DFT results

We ran r2SCAN+rVV10 on KAgSe (P63/mmc) and found that its calculated EP at the smallest direct gap is 5.16 eV.
We ran DFT (r2SCAN) on Ni₂CuAgSn₄ (#164) and found that its heat of formation is -0.1 eV atom⁻¹.
We ran r2SCAN+rVV10 on PdSiSe₃ (#12) (remark: without LO-TO splitting) and found that its highest phonon wavenumber at q = 0 (without LO–TO splitting) is 463 cm^-1.
When elpasolite Cs2NaLaCl6 (Fm-3m) is calculated with r2SCAN+rVV10, the heat of formation is -2.5 eV atom⁻¹. Measurements on it find a formation enthalpy of -2391 kJ/mol (ideal cryolite (elpasolite), cubic, single crystal, 298 K, solution calorimetry with thermochemical cycle).
When MgZnO2 (Pmc21) is calculated with DFT (r2SCAN), the hole effective mass in the heaviest direction is 18.869 m_0 and the vertical energy spacing from the valence band edge to the next band below is 0.03 eV.
We ran hybrid DFT (HSE06) on Ac₂ScAlO₆ (#225) and found that its calculated minimum direct band gap is 5.30 eV.
When BaPb₃ (#221) is calculated with DFT (r2SCAN), the heat of formation is -0.5 eV atom⁻¹. As measured, BaPb3 (R-3m) has a formation enthalpy of -176 kJ/mol, or -0.456 eV/atom.
We ran r2SCAN+D4 on Zn₃Te₂I₂ (#115) and found that its crystal density is 5.22 g/cc and its decomposition energy ΔEd (compound minus competing phases) is 5 meV/atom.
We ran DFT (r2SCAN) on ScAu2Si2 (I4/mmm) and found that its volume is 18 Å³ per atom.
We ran DFT (r2SCAN) on ScZr₂Te (#82) and found that its total magnetic moment per atom is 0.0 μB/atom.
When KNaGa₂Se₄ (#97) is calculated with r2SCAN, of the electrons alone, at long wavelengths, the Δn is 0.339 and the index of refraction (n) is 2.348.
When verneite (Na₂Ca₃Al₂F₁₄) is calculated with DFT (r2SCAN), the electronic dielectric constant is 1.99.